According to r²SCAN+D3(BJ), monoclinic elemental nitrogen [P2<sub>1</sub>] (under 4 GPa) has an a of 3.110 Å, a length of lattice vector b of 5.950 Å, a length of lattice vector c of 3.437 Å and a theoretical density of 1.637 g/cm^3. In experiments on N2 (α (cubic), Pa-3) at ambient pressure, the density is 1.0265 g/cm³ (low temperature).

At the DFT (r2SCAN) level, InAlPSb [R3m] shows an a of 4.234 Å, a length of lattice vector c of 42.22 Å, a theoretical density of 4.478 g/cm^3 and an average distance from each atom to its closest neighbor of 2.558 Å.

According to DFT (r2SCAN), rhombohedral BiVCl<sub>6</sub> [R-3] ([0001] axis strained uniaxially by +2%) has an a of 6.287 Å, a length of lattice vector c of 17.67 Å, a theoretical density of 3.892 g/cm^3, an average distance from each atom to its closest neighbor of 2.436 Å, a d<sub>min</sub>(Bi–first shell) of 2.742 Å and a longest center-to-vertex distance in the Bi coordination polyhedron of 2.742 Å.

According to DFT-PBEsol, Fe9Ge [C2/m] (+2.4% uniaxial strain along [001]) has an a of 11.92 Å, a length of lattice vector b of 3.961 Å, a length of lattice vector c of 4.996 Å, a theoretical density of 8.432 g/cm^3, an average distance from each atom to its closest neighbor of 2.414 Å and a d<sub>min</sub>(Fe–first shell) of 2.402 Å. In the lab, unstrained Fe0.9Ge0.1 (α solid solution, Im-3m) shows a density of 7.97 g/cm³ (heat treated at 1000 C).

According to DFT (r2SCAN), HfO [P-62m] (-3% uniaxial strain along [11-20]) has an a of 5.196 Å, a length of lattice vector c of 3.204 Å, a theoretical density of 13.18 g/cm^3, an average distance from each atom to its closest neighbor of 2.143 Å, a d<sub>min</sub>(O–first shell) of 2.094 Å and a longest center-to-vertex distance in the O coordination polyhedron of 2.245 Å.

At the hybrid DFT (HSE06) level, rhombohedral K<sub>5</sub>HF<sub>4</sub> [R-3m] shows an a of 3.837 Å, a length of lattice vector c of 47.06 Å, a theoretical density of 2.263 g/cm^3 and an average distance from each atom to its closest neighbor of 2.707 Å.

According to r²SCAN+D3(BJ), monoclinic Ge<sub>2</sub>S<sub>2</sub>SeTe [Pm] has an a of 6.297 Å, a length of lattice vector b of 3.410 Å, a length of lattice vector c of 6.386 Å, a theoretical density of 5.036 g/cm^3, an average distance from each atom to its closest neighbor of 2.458 Å and a cell angle beta (conventional cell) of 90.07 °.

According to hybrid DFT (HSE06), trigonal Cd<sub>5</sub>MgSe<sub>4</sub>Te<sub>2</sub> [P3m1] ([11-20] axis strained uniaxially by +0.8%) has an a of 4.425 Å, a length of lattice vector c of 21.58 Å, a theoretical density of 5.223 g/cm^3, an average distance from each atom to its closest neighbor of 2.681 Å, a d<sub>min</sub>(Se–first shell) of 2.577 Å and a longest center-to-vertex distance in the Se coordination polyhedron of 2.693 Å.

At the r²SCAN+D3(BJ) level, rhombohedral In<sub>3</sub>Se<sub>4</sub> [R-3m] shows an a of 3.995 Å, a length of lattice vector c of 38.28 Å, a theoretical density of 6.217 g/cm^3, an average distance from each atom to its closest neighbor of 2.724 Å, a d<sub>min</sub>(In–first shell) of 2.648 Å and a longest center-to-vertex distance in the In coordination polyhedron of 2.826 Å. When it is measured, a = 3.964, c = 39.59 Å (layered rhombohedral).

According to DFT (r2SCAN), hcp copper [P6<sub>3</sub>/mmc] ((0001) plane strained biaxially by +4.5%) has an a of 2.648 Å, a length of lattice vector c of 4.003 Å, a theoretical density of 8.684 g/cm^3, an average distance from each atom to its closest neighbor of 2.518 Å, a d<sub>min</sub>(Cu–first shell) of 2.518 Å and a longest center-to-vertex distance in the Cu coordination polyhedron of 2.648 Å. When unstrained Cu (Fm-3m) is measured, the density is 8.92 g/cm³ (annealed).

According to rev-vdW-DF2, monoclinic LiSbS [P2<sub>1</sub>/m] has an a of 4.458 Å, a length of lattice vector b of 4.396 Å, a length of lattice vector c of 7.087 Å, a theoretical density of 3.844 g/cm^3, an average distance from each atom to its closest neighbor of 2.455 Å and a cell angle beta (conventional cell) of 90.36 °.

According to r²SCAN+D3(BJ), triclinic C<sub>7</sub>H<sub>9</sub>NO<sub>2</sub>S [P1] has an a of 5.005 Å, a length of lattice vector b of 8.169 Å, a length of lattice vector c of 9.680 Å, a theoretical density of 1.508 g/cm^3, an average distance from each atom to its closest neighbor of 1.160 Å and a d<sub>min</sub>(N–first shell) of 1.017 Å. Experimentally, it has a = 5.156, b = 8.325, c = 9.858 Å (single crystal, 295 K, single-crystal X-ray diffraction, on the paper's own axes).

At the HSE06+D3 level, monoclinic C<sub>3</sub>H<sub>8</sub>ClNO<sub>4</sub> [P2<sub>1</sub>/c] (under 3 GPa) shows an a of 7.889 Å, a length of lattice vector b of 7.539 Å, a length of lattice vector c of 9.319 Å, a theoretical density of 1.922 g/cm^3, an average distance from each atom to its closest neighbor of 1.167 Å and a d<sub>min</sub>(N–first shell) of 1.022 Å. Experimentally, C3H8ClNO4 (P21/c) has a = 8.1, b = 8.269, c = 9.997 Å (single crystal, 293 K, single-crystal X-ray diffraction, on the paper's own axes).

According to DFT-PBEsol, CaEuFe4Si4 [Cmmm] (-3% biaxial strain in the (010) plane) has an a of 5.363 Å, a length of lattice vector b of 10.19 Å, a length of lattice vector c of 5.360 Å, a theoretical density of 5.985 g/cm^3, an average distance from each atom to its closest neighbor of 2.404 Å and a d<sub>min</sub>(Fe–first shell) of 2.260 Å.

At the DFT (r2SCAN) level, monoclinic HfTiSiGe [P2<sub>1</sub>/m] ((001) plane strained biaxially by +1.6%) shows an a of 5.262 Å, a length of lattice vector b of 3.753 Å, a length of lattice vector c of 7.267 Å, a theoretical density of 8.113 g/cm^3, an average distance from each atom to its closest neighbor of 2.591 Å and a d<sub>min</sub>(Si–first shell) of 2.427 Å.

At the HSE06+D3 level, orthorhombic elemental chlorine [Cmce] shows an a of 6.709 Å, a length of lattice vector b of 4.481 Å, a length of lattice vector c of 8.387 Å, a theoretical density of 1.867 g/cm^3, an average distance from each atom to its closest neighbor of 1.971 Å and a d<sub>min</sub>(Cl–first shell) of 1.971 Å. Measurements on it find a = 6.24, b = 4.48, c = 8.26 Å (113 K, diffraction, on the paper's own axes) and a density of 2.03 g/cm³ (solid, solid state).